Simulation summary

crystal	space group	case	method	remark	result	lab value
ordered Na0.5Li0.5NO3	R-3	-	AM05	-	me* 3.06 m₀	-
akimotoite (magnesium metasilicate)	-	(0001) surface, 18.3 Å film	TPSS	-	valence band maximum below the vacuum level 5.13 eV	-
Sr2ZrSnO6 (100) surface	I4/m	8.7 Å film	HSE06@PBE	-	conduction band minimum below the vacuum level 3.02 eV	-
La3Ti2AlO9	P-3m1	-	SevenNet-0 (machine-learned potential)	-	mean atomic volume 11.9 Å³/atom	-
ordered Hf0.5Zr0.125Ti0.375S2	P-3m1	neutral Hf interstitial, 24-atom cell	PBE+D3(BJ)	-	largest displacement of a host atom 2.635 Å	-
SrAl4 (100) surface	I4/mmm	8.9 Å film	PBE	doubtful	density of electronic states g(E) within roughly 0.2 eV on either side of the Fermi level 0.418 states/eV per atom	-
NbWTe4	P-6m2	As-on-Te substitution (next to 3 W), 1 in 16	rev-vdW-DF2	-	lattice parameter a 3.591 Å; unit-cell parameter c 13.73 Å; average distance from the impurity site to the 3 nearest atoms 2.563 Å; relative change in volume per atom -1.670 %	-
MgAg	P3m1	neutral Mg vacancy (site 2 of 6), 48-atom cell, Mg-rich	PBEsol	doubtful	formation energy E_f 0.92 eV	-
Ag12In2GaSn	I4/mmm	-	PBE	doubtful: it includes the strain energy of another functional's geometry	formation energy 0.02 eV/atom	-
YVSi2	Pmc2_1	-	SevenNet-l3i5 (machine-learned potential)	-	Voigt–Reuss–Hill shear modulus 42.12 GPa; E_VRH 110.8 GPa	-
NbSb2 (niobium diantimonide)	C2/m	-	WC	doubtful	density of electronic states g(E) within roughly 0.2 eV on either side of the Fermi level 0.148 states/eV per atom	-
wurtzite ZnO	P63mc	(10-10) surface, 5.6 Å film	MACE-MPA-0 (machine-learned potential)	-	surface energy σ 0.81 J/m²	-
Ge2Si5	Cm	neutral Ge-on-Si antisite defect (site 2 of 10), 42-atom cell, Si-rich	LDA	doubtful: it includes the strain energy of another functional's geometry	formation energy E_f -0.04 eV	-
MoN (molybdenum mononitride)	P6_3/mmc	-	PW91	-	density of electronic states g(E) within roughly 0.4 eV on either side of the Fermi level 0.405 states/eV per atom	-
TaW (100) surface	Cmmm	8.0 Å film	PET-OMat-S (machine-learned potential)	-	surface energy σ 3.27 J/m²	-
Ga2Al3As5	Imm2	-	SevenNet-l3i5 (machine-learned potential)	-	formation energy -0.44 eV/atom	-
VSnS3Se	Cm	-	PBE+D3(BJ)	-	lattice parameter a 12.74 Å; b-axis lattice constant 3.461 Å; unit-cell parameter c 6.374 Å; density 4.631 g/cm³; average distance from each atom to its closest neighbor 2.424 Å; cell angle beta (conventional cell) 118.4 °	-
wurtzite zinc telluride (11-20) surface	-	4.3 Å film	HSE06@PBE	-	conduction band minimum below the vacuum level 2.68 eV	ZnTe (F-43m): electron affinity 3.53 eV
Bi2InSbTe6	-	neutral vacant Bi site (site 2 of 2) in a sheet, 20-atom cell, from the pure elements	PBE+D3	doubtful: it includes the strain energy of another functional's geometry	formation energy E_f 2.28 eV	-
ordered In0.5Al0.5P	P3m1	Ga-on-Al substitution, 1 in 9	r2SCAN	-	calculated largest eigenvalue gap in the neighborhood of the Fermi level 1.672 eV; calculated HOMO-LUMO gap 1.672 eV	In0.5Al0.5P (zincblende random alloy, F-43m): smallest direct gap 2.6 eV (film, low-temperature optical absorption)
GaAlO3 (0001) surface	R-3	17.9 Å film	PBE	-	conduction band minimum below the vacuum level 2.91 eV	-
NiIn2O4 spinel	-	-	PBE	doubtful: it includes the strain energy of another functional's geometry	formation energy -1.16 eV/atom	-
ferroelectric sodium nitrite (010) surface	-	10.8 Å film	PET-MAD-S 1.6 (machine-learned potential)	-	surface energy σ 0.42 J/m²	-
ordered W0.4Mo0.6	C2/m	neutral vacant Mo site (site 1 of 2), 25-atom cell, W-rich	PBE	doubtful: it includes the strain energy of another functional's geometry	formation energy E_f 2.77 eV	-
InBAsP (100) surface	Pmn2_1	3.7 Å film	PBEsol	-	conduction band minimum below the vacuum level 4.14 eV	-
TiCrBr6	-	atomically thin sheet	PBE	-	conduction band minimum below the vacuum level 4.81 eV	-
NaLi3H4	Pm-3m	neutral Li vacancy, 32-atom cell	r2SCAN	doubtful: the moment doesn't fit the electron count, so bands are partly filled on this k-mesh	total magnetic moment per cell 0.891 Bohr magnetons; highest spin moment of any atom 0.066 Bohr magnetons	-
C16 Zr2Ni	I4/mcm	(101) surface, 4.1 Å film	r2SCAN	-	work function 3.56 eV	-
ordered Ga2Se1.5S1.5	P1	-	HSE06@PBE	-	calculated energy gap 2.02 eV	-
TiMoS2Se2	P3m1	neutral Se-on-Mo antisite, 24-atom cell	r2SCAN	-	density of electronic states g(E) within roughly 0.4 eV on either side of the Fermi level 0.377 states/eV per atom	-
wakefieldite (yttrium orthovanadate)	-	(110) surface, 5.0 Å film	MACE-MPA-0 (machine-learned potential)	-	surface energy σ 0.82 J/m²	-
rock-salt titanium nitride (001) surface	-	12.6 Å film	r2SCAN	-	density of electronic states g(E) within roughly 0.2 eV on either side of the Fermi level 0.343 states/eV per atom	-